According to GGA-PBEsol, CdAl₂SnO₆ (P6̄m2) has an energy of formation of -1.67 eV per atom.
At the GGA-PBE level, FePtNi₆ (Fm3̄m) (+2% biaxial strain in the (111) plane) shows a lattice constant a of 7.277 Å, a density of 10.40 g/cm³, a mean distance to the nearest neighbour of 2.545 Å, a shortest distance from Pt to its first shell of neighbours of 2.545 Å, a longest distance from Pt to its first shell of neighbours of 2.600 Å and a strain normal to the (111) plane of -1.254 %.
At the GGA-PBE level, PtNi₃GeSi₃ (Pm) (+1.5% uniaxial strain along [100]) shows a density of states within about 0.2 eV of the Fermi level of 0.291 states/eV per atom.
According to PBEsol0, cubic Li₃Bi (-2.25% uniaxial strain along [111]) has a calculated band gap of 1.29 eV. In the lab, unstrained Li3Bi (Fm-3m) shows a band gap of 0.7 eV (thermal gap).
According to MACE-MPA-0 (machine-learned potential), Zn₂SnSiO₆ (R3) has a volume of 10.6 Å³ per atom.
According to GGA-PBEsol, ScGaGeSiO7 (P1) (-3% biaxial strain in the (001) plane) has a volume of 10.9 Å³ per atom.
At the r²SCAN+D3(BJ) level, Hg₂SO₄ (P2/c) shows a mean electron mass of 0.38 electron masses.
According to PET-MAD-S 1.6 (machine-learned potential), ScP₂S₄Cl (P4/mmm) has a volume of 23.1 Å³ per atom.
At the LDA level, Zn2AsBr (R3m) shows a bulk modulus of 44 GPa.
According to GGA-PBE, trigonal Cs₃Sb₂Br₉ (P3̄m1) (+1% uniaxial strain along [1-100]) has a volume of 41.1 Å³ per atom. When unstrained Cs3Sb2Br9 (P-3m1) is measured, the volume is 37.80 Å³/atom (diffraction).
According to GGA-PBEsol, SiO₂ (P6₃22) has a volume of 15.0 Å³ per atom. When SiO2 (P3121) is measured, the volume is 12.56 Å³/atom (diffraction).
At the r²SCAN level, LiMnVO₅ (Pmn2₁) shows a largest spin moment on one atom of 2.740 μB.
According to HSE, CuAu-ordered InGaP2 (P-4m2) has a calculated band gap of 1.88 eV. Experimentally, InGaP2 (phase not stated) has a band gap of 1.8 eV.
At the vdW-DF level, Ga2NP (P3m1) shows a volume of 17.2 Å³ per atom.
At the MACE-MPA-0 (machine-learned potential) level, Fe₃CoPdNi (P4mm) shows a volume of 12.5 Å³ per atom.
At the GGA-PBEsol level, ScTaC₂ (R3̄m) (-0.8% biaxial strain in the (0001) plane) shows a lowest optical phonon at the zone centre (negative if imaginary) of 195.0 cm⁻¹.
At the GGA-PBEsol level, AuGa2 (P-3m1) shows a density of states within about 0.2 eV of the Fermi level of 0.314 states/eV per atom, a shear modulus (Hill average) of 26.50 GPa, a Young's modulus (Hill average) of 71.71 GPa, an elastic constant C11 of 89.33 GPa, an elastic constant C12 of 58.62 GPa and an elastic constant C13 of 81.56 GPa.
According to GGA-PBEsol, InGaAl₂Se₆ (P3̄m1) has a volume of 23.5 Å³ per atom.
According to GGA-PBEsol, In₂GaAs₂Sb (P3m1) has a volume of 28.3 Å³ per atom.
According to GGA-PBE, MgMn₂Se₃ (Cmcm) (+1.5% biaxial strain in the (001) plane) has a net moment of 0.00 μB per atom.
According to PET-OMat-S (machine-learned potential), Ru2NiCu (Cm) has a volume of 12.7 Å³ per atom.
According to GLLB-SC, ZrO2 (P42/nmc) (+3.6% biaxial strain in the (001) plane, other dimensions held) has a calculated band gap of 6.41 eV. In experiments on unstrained ZrO2 (tetragonal, P42/nmc), the band gap is 5.8 eV.
According to LAK, monoclinic KO₃Cl has a volume of 16.2 Å³ per atom. In the lab, it shows a volume of 17.05 Å³/atom (diffraction).
At the PBE0 level, BaSrZrSnO₆ (F4̄3m) shows a calculated smallest direct gap of 6.441 eV.
At the GGA-PBEsol level, NbO2 (I4/mmm) shows a calculated band gap of 0.00 eV. Experimentally, NbO2 (I41/a) has a band gap of 0.88 eV.
According to MACE-MPA-0 (machine-learned potential), Pb₂SnTiO₆ (Fm3̄m) (at 3 GPa) has a volume of 13.0 Å³ per atom.
At the vdW-DF2 level, Ba₂TiMoO₆ (I4/mmm) (on the lattice of Sr2TiMoO6) shows a density of states within about 0.2 eV of the Fermi level of 0.379 states/eV per atom.
At the r²SCAN level, TaWMoN₃ (P3m1) (+2% biaxial strain in the (0001) plane, other dimensions held) shows a density of states within about 0.2 eV of the Fermi level of 0.492 states/eV per atom.
At the GGA-PBE level, ScYAl₂O₆ (P4/mmm) shows a hole mass (harmonic mean over directions) of 0.706 m_e.
According to GGA-PBE, MnZn₂Te₃ (Cm) (+0.8% uniaxial strain along [100]) has a net moment of 0.00 μB per atom.
According to LAK, AuTe₂I (Pmma) (-3% biaxial strain in the (001) plane) has a volume of 33.3 Å³ per atom. In the lab, unstrained AuTe2I (Pmma) shows a volume of 30.24 Å³/atom (diffraction).
According to PET-OMat-S (machine-learned potential), BaBiO₂Cl (Cmcm) (+1% biaxial strain in the (001) plane) has an energy relative to the unstrained cell of 1.060 meV/atom and a mean in-plane stress, positive in tension of 0.707 GPa.